How well do first-principles methods describe GdAuAl4Ge2 (R-3m)?

Lattice constant c
- calculated, GGA-PBEsol: 30.79 Å
- lab: 30.994 Å

Lattice constant a
- calculated, GGA-PBEsol: 4.204 Å
- lab: 4.212 Å